XeF2 in I4/mmm, tetragonal; LDA (remark: without LO-TO splitting); highest optical phonon frequency at Γ 495 1/cm
intermetallic HfMnAu4 in C2/m, monoclinic; GGA-PBEsol (remark: without LO-TO splitting); highest optical phonon frequency at Γ 190 1/cm
NbO in R-3m; WC; density of states N(E) averaged over approximately EF ± 0.2 eV 0.463 states/eV per atom; mean Fermi velocity ⟨vF⟩ 7.266 10⁵ m/s
Cs2SrCl4 in I4/mmm, on the lattice of Cs2CaCl4; PBE0; calculated minimum direct band gap 7.184 eV
LaBi2As (lanthanum bismuth arsenide) in C2/m, monoclinic; GGA-PBEsol; density of states N(E) averaged over approximately EF ± 0.4 eV 0.552 states/eV per atom; Γ-point frequency of the computational cell's topmost phonon branch 121.5 1/cm
CdAl2Te4 in I422; rev-vdW-DF2 (remark: without LO-TO splitting); highest optical phonon frequency at Γ 332 1/cm
SrAgZn in Imm2; PET-OMAD-S (machine-learned potential); formation energy per atom -0.25 eV/atom
GaAl2N3 (gallium aluminum nitride) in Immm, orthorhombic, -2.4% uniaxial deformation along [010], cell otherwise fixed; HSE; calculated minimum direct band gap 4.351 eV; vs expt.: GaAl2N3 (alloy, P63mc): band gap 4.87 eV (film, optical transmittance and reflectance)